crystal, symmetry, system, theory, V/N [Å³/atom], expt.
B2 TiRh, Pm-3m, -, PBEsol, 14.6, TiRh (P4/mmm): volume 14.95 Å³/atom (diffraction)
K2VSbO6, Fm-3m, at 9 GPa, PBE, 11.5, -
Hg2STe, R3m, -, PET-OMat-S (machine-learned potential), 31.9, -
HfTi2WN4, P3m1, at 4.5 GPa, PBE, 10.1, -